Calculated properties

| Crystal | Symmetry | measured | Functional | Mean atomic volume [Å³ per atom] |
|---|---|---|---|---|
| trigonal Sn$_{2}$CuAu | P3m1 | - | LAK | 22.2 |
| rhombohedral silver tantalate (AgTaO$_{3}$) | R3c | volume 12.10 Å³/atom (diffraction) | vdW-DF-C09 | 12.1 |
| tetragonal CuNi$_{2}$Co | I$\bar{4}$m2 | - | PET-OMat-S (machine-learned potential) | 11.0 |
| InGaSSe | P-3m1 | - | PET-MAD-S 1.6+D3(BJ) (machine-learned potential) | 25.2 |